C₁₆H₁₆N₂S₄ (P-1), under 2 GPa by DD-RSH-CAM → computed smallest direct gap 3.984 eV
orthorhombic antiperovskite Ba₃GeO by GW (G₀W₀@r2SCAN) → computed smallest direct gap 0.688 eV; vs expt.: optical gap 0.58 eV (at an unstated temperature, by diffuse reflectance, on a polycrystal)
SnGa4S7 (Pc), +2% biaxial strain in the (001) plane by PBE0 → computed smallest direct gap 3.896 eV; vs expt.: unstrained SnGa4S7 (Pc): band gap 3.1 eV
α-cristobalite GeO₂ (P4₁2₁2), uniaxial ε_[100] = +2%, ε_⊥ = 0 by HSE06 → computed smallest direct gap 5.528 eV, energy relative to the unstrained cell 0.646 meV/atom, uniaxial stress, positive in tension 0.921 GPa; vs expt.: unstrained GeO2 (rutile, P42/mnm): band gap 4.68 eV (10 K, optical absorption)
TaRuFeTl (F-43m) by HISS (remark: doubtful) → computed smallest direct gap 1.394 eV
CrN2 (P-6m2) by r2SCAN → computed smallest direct gap 0.889 eV
NaSeO₂F (P2₁/m) by r2SCAN → computed smallest direct gap 4.394 eV
tetragonal zircon BiVO₄, biaxially strained by +1.6% in the (100) plane by r2SCAN → computed smallest direct gap 2.928 eV
MgLa₂O₄ (Cmce) by HSE06 → computed smallest direct gap 4.885 eV
ZnHg₃S₄ (R3m) by evGW0@r2SCAN → computed smallest direct gap 0.678 eV
Ga₂S₃ (I4₁md) by mBJ → computed smallest direct gap 3.863 eV; vs expt.: Ga2S3 (Cc): band gap 3.2 eV
K₄HgP₂ (R-3m), biaxially strained by +0.5% in the (11-20) plane by r2SCAN → computed smallest direct gap 1.333 eV